Calculations on Co2 Li1 (Fd-3m, No. 227) with DFT (PBE) yield a magnetic moment of 1.0 μB per atom.
With HSE06 hybrid DFT, we obtain for B2 O6 Zn1 Zr1 (R-3, No. 148) a magnetic moment of 0.0 μB per atom.
With r2SCAN+U, we obtain for Fe1 O4 Ru1 (Cmmm, No. 65) a magnetic moment of 0.4 μB per atom.
With DFT (PBE), we obtain for MgNi2H3 (I4/mmm) a magnetic moment of 0.0 μB per atom.
With r2SCAN+D4, we obtain for P6 Sb1 Se3 (P1, No. 1) a magnetic moment of 0.0 μB per atom.
With r2SCAN meta-GGA, we obtain for Na2 Sn1 Te5 Y2 (R3m, No. 160) a magnetic moment of 0.0 μB per atom.
With r2SCAN meta-GGA, we obtain for Ba1 Si1 Zn1 (P4/nmm, No. 129) a magnetic moment of 0.0 μB per atom.
Calculations on Li1 Lu1 O2 (R-3m, No. 166) with HSE06 hybrid DFT yield a magnetic moment of 0.0 μB per atom.
With r2SCAN+rVV10, we obtain for stannite Cu2ZnGeS4 (I-42m) a magnetic moment of 0.0 μB per atom.
With DFT (PBE), we obtain for Ga2 Ge1 Re1 (P2_1/c, No. 14) a magnetic moment of 0.0 μB per atom.
Calculations on GeO2 (germania) (I-4, No. 82) with DFT (PBE) yield a magnetic moment of 0.0 μB per atom.
Calculations on Co1 I1 K1 O6 (Ama2, No. 40) with r2SCAN+U (remark: the magnetic order is undecided) yield a magnetic moment of 0.1 μB per atom.
Calculations on Ga1 Ge2 Ni6 (P-62m, No. 189) with r2SCAN meta-GGA yield a magnetic moment of 0.0 μB per atom.
Calculations on Al8 Au4 Ca1 (I4/mmm, No. 139) with r2SCAN meta-GGA yield a magnetic moment of 0.0 μB per atom.
Calculations on Ag1 Cs3 Sn4 (Ama2, No. 40) with DFT (PBE) yield a magnetic moment of 0.0 μB per atom.
With r2SCAN+U, we obtain for CrTiO4 (I41md) a magnetic moment of 0.3 μB per atom.
Calculations on Ca1 F6 K2 Ni1 (Fm-3m, No. 225) with r2SCAN meta-GGA yield a magnetic moment of 0.0 μB per atom.
With r2SCAN+D4, we obtain for Br1 Cu1 S1 (P2_1/c, No. 14) a magnetic moment of 0.0 μB per atom.
With r2SCAN meta-GGA, we obtain for L12-ordered CoPt3 a magnetic moment of 0.8 μB per atom. In the lab, it shows a saturation moment per atom of 0.61 μB.
With r2SCAN+rVV10, we obtain for Cr3 O8 Rb1 (C2/m, No. 12) a magnetic moment of 0.0 μB per atom.
With DFT (PBE), we obtain for HfMn2 (Fd-3m) a magnetic moment of 0.5 μB per atom.
Calculations on Li6TeO6 (R-3) with r2SCAN meta-GGA yield a magnetic moment of 0.0 μB per atom.
With DFT (PBEsol), we obtain for Hf9 Re2 Ta3 (P6_3/mmc, No. 194) a magnetic moment of 0.0 μB per atom.
Calculations on Hf3Sn2S8 (R-3m) with DFT (PBE) yield a magnetic moment of 0.0 μB per atom.